Benchmark for Ca[B(OH)4]2·2H2O (P2/c)

Density: calculated: derived from the RPA on the volume (on r2SCAN's orbitals) 1.898 g/cm³; r2SCAN+rVV10 2 g/cm³ | expt.: 1.88 g/cm³ (hexahydroborite)
Volume: calculated: r2SCAN+rVV10 7.78 Å³/atom; the RPA on the volume (on r2SCAN's orbitals) 8.18 Å³/atom | expt.: 8.27 Å³/atom (diffraction)